First-principles data

* AgSeO4 (C2/c): hybrid DFT (HSE06) largest magnitude of the magnetisation integrated over one Ag-centred atomic sphere 0.55 μ_B, largest magnitude of the magnetisation integrated over one O-centred atomic sphere 0.11 μ_B
* sarcopside-type Co3(PO4)2 (P21/c): hybrid DFT (HSE06) largest magnitude of the magnetisation integrated over one Co-centred atomic sphere 2.64 μ_B [experiment: ordered moment = 3.49 μB (single crystal, for Co, 4.2 K, single-crystal neutron diffraction)]
* Na2CuFeO4 (P2/m): hybrid DFT (HSE06) largest magnitude of the magnetisation integrated over one Fe-centred atomic sphere 4.05 μ_B, largest magnitude of the magnetisation integrated over one Cu-centred atomic sphere 1.05 μ_B, largest magnitude of the magnetisation integrated over one O-centred atomic sphere 0.42 μ_B
* FeF$_2$ (#61): hybrid DFT (HSE06) largest magnitude of the magnetisation integrated over one Fe-centred atomic sphere 3.48 μ_B [experiment: FeF2 (rutile, P42/mnm): ordered moment = 4.05 μB (powder, for Fe, neutron diffraction)]
* Ru$_2$NaCsO$_8$ (#12): hybrid DFT (HSE06) largest magnitude of the magnetisation integrated over one Ru-centred atomic sphere 0.38 μ_B, largest magnitude of the magnetisation integrated over one O-centred atomic sphere 0.11 μ_B
* SrCuTeO6 (P312): hybrid DFT (HSE06) largest magnitude of the magnetisation integrated over one Cu-centred atomic sphere 0.50 μ_B, largest magnitude of the magnetisation integrated over one O-centred atomic sphere 0.21 μ_B
* RbInUBr6 (P-31c): hybrid DFT (HSE06) largest magnitude of the magnetisation integrated over one U-centred atomic sphere 1.95 μ_B
* SrCr$_3$O$_{13}$P$_3$ (#11): hybrid DFT (HSE06) largest magnitude of the magnetisation integrated over one Cr-centred atomic sphere 2.48 μ_B
* Ca$_3$CoSe$_4$O$_{12}$ (#88): hybrid DFT (HSE06) largest magnitude of the magnetisation integrated over one Co-centred atomic sphere 2.52 μ_B
* GaMn$_2$YSr$_2$O$_7$ (#46): hybrid DFT (HSE06) largest magnitude of the magnetisation integrated over one Mn-centred atomic sphere 4.02 μ_B
* VZnFrP$_6$O$_{18}$ (#1): hybrid DFT (HSE06) largest magnitude of the magnetisation integrated over one V-centred atomic sphere 1.58 μ_B
* Mg14TiVO16 (Pmmm): hybrid DFT (HSE06) largest magnitude of the magnetisation integrated over one V-centred atomic sphere 2.19 μ_B, largest magnitude of the magnetisation integrated over one Ti-centred atomic sphere 1.28 μ_B
* CeCoP$_2$O$_8$ (#12): hybrid DFT (HSE06) largest magnitude of the magnetisation integrated over one Co-centred atomic sphere 2.67 μ_B
* CrTlCsCl$_6$ (#149): hybrid DFT (HSE06) largest magnitude of the magnetisation integrated over one Cr-centred atomic sphere 2.73 μ_B, largest magnitude of the magnetisation integrated over one Tl-centred atomic sphere 0.29 μ_B
* BiCuIrO5 (Cc): hybrid DFT (HSE06) largest magnitude of the magnetisation integrated over one Ir-centred atomic sphere 0.73 μ_B, largest magnitude of the magnetisation integrated over one Cu-centred atomic sphere 0.72 μ_B, largest magnitude of the magnetisation integrated over one O-centred atomic sphere 0.27 μ_B
* MgAgF$_6$ (#163): hybrid DFT (HSE06) largest magnitude of the magnetisation integrated over one Ag-centred atomic sphere 0.40 μ_B, largest magnitude of the magnetisation integrated over one F-centred atomic sphere 0.22 μ_B
* Cr$_4$CuO$_{12}$ (#5): hybrid DFT (HSE06) largest magnitude of the magnetisation integrated over one Cu-centred atomic sphere 0.76 μ_B, largest magnitude of the magnetisation integrated over one Cr-centred atomic sphere 0.73 μ_B, largest magnitude of the magnetisation integrated over one O-centred atomic sphere 0.11 μ_B
* SnTiS$_2$ (#194): hybrid DFT (HSE06) largest magnitude of the magnetisation integrated over one Ti-centred atomic sphere 0.56 μ_B
* Fe$_2$Ra$_2$O$_5$ (#123): hybrid DFT (HSE06) largest magnitude of the magnetisation integrated over one Fe-centred atomic sphere 3.80 μ_B
* Ba2GaZrTe5 (Cmc21): hybrid DFT (HSE06) largest magnitude of the magnetisation integrated over one Zr-centred atomic sphere 0.44 μ_B
* Mo$_2$NiTlO$_8$ (#164): hybrid DFT (HSE06) largest magnitude of the magnetisation integrated over one Ni-centred atomic sphere 1.74 μ_B, largest magnitude of the magnetisation integrated over one Tl-centred atomic sphere 0.24 μ_B, largest magnitude of the magnetisation integrated over one O-centred atomic sphere 0.10 μ_B
* Co$_3$Zn$_2$O$_8$ (#186): hybrid DFT (HSE06) largest magnitude of the magnetisation integrated over one Co-centred atomic sphere 0.82 μ_B, largest magnitude of the magnetisation integrated over one O-centred atomic sphere 0.17 μ_B
* TaCe$_3$O$_6$Br$_3$ (#176): hybrid DFT (HSE06) largest magnitude of the magnetisation integrated over one Ce-centred atomic sphere 0.65 μ_B
* Ag3MnF7 (Cm): hybrid DFT (HSE06) largest magnitude of the magnetisation integrated over one Mn-centred atomic sphere 3.29 μ_B, largest magnitude of the magnetisation integrated over one Ag-centred atomic sphere 0.30 μ_B, largest magnitude of the magnetisation integrated over one F-centred atomic sphere 0.20 μ_B